Simulation summary

crystal & symmetry & system & expt. & functional & remark & result \\
\hline
chalcopyrite Ga0.5Al0.5P & - & neutral Ga-on-Al antisite, 32-atom cell, from the pure elements & - & r2SCAN & - & defect formation enthalpy ΔHf 0.44 eV \\
wurtzite mercury sulfide (11-20) surface & No. 186 & 6.2 Å film & - & rSCAN & doubtful: the cells may differ in a second way, such as a distortion that only some of them made, so their differences needn't come from the stated change & EA 3.56 eV \\
double perovskite WCuBa2O6 & - & - & volume 13.37 Å³/atom (diffraction) & SevenNet-0 (machine-learned potential) & doubtful & V/N 14.1 A^3/atom \\
BaCd2SbBi (11-20) surface & No. 156 & 9.9 Å film & - & SevenNet-l3i5 (machine-learned potential) & - & E_surf 0.29 J/m² \\
LaThRu6B4 & P6/mmm & - & - & rev-vdW-DF2 & - & average DOS within approximately ±0.4 eV of the Fermi level 0.699 states/eV per atom \\
Pt2B (10-10) surface & No. 194 & 7.6 Å film & - & PBE & doubtful: the cells may differ in a second way, such as a distortion that only some of them made, so their differences needn't come from the stated change & E_surf 1.14 J/m² \\
platinum dialuminide (PtAl2) & No. 140 & (100) slab, 12.2 Å film & - & PBE & - & E_surf 1.35 J/m² \\
β-silicon nitride & - & - & Si3N4 (amorphous): band gap 5.0 eV (approximate value) & PBE0@PBE & - & calculated width of the largest electronic gap close to EF 6.421 eV; calculated HOMO-LUMO gap 6.421 eV \\
lithium nitride hydride (Li4NH) & No. 88 & (001) slab, 12.3 Å film & - & PBEsol & - & E_surf 0.88 J/m² \\
CdZn3S3Se & Cm & - & - & MACE-MPA-0+D3(BJ) (machine-learned potential) & - & bulk elastic modulus 68 GPa \\
HgAs2O6 (11-20) surface & No. 162 & 9.9 Å film & - & MACE-MPA-0 (machine-learned potential) & - & E_surf 0.40 J/m² \\
ordered Mg0.5Zn0.5O (11-20) surface & No. 156 & 6.6 Å film & - & WC & - & EA 3.30 eV \\